Calculated properties

We ran PBEsol+D3(BJ) on Bi2O2Se in I4/mmm (-0.75% uniaxial strain along [100]) and found that its m_h* (harmonic average over directions) is 0.460 m₀. In experiments on unstrained Bi2O2Se (I4/mmm), the hole mass is 2.41 m_e (single crystal, longitudinal, ARPES).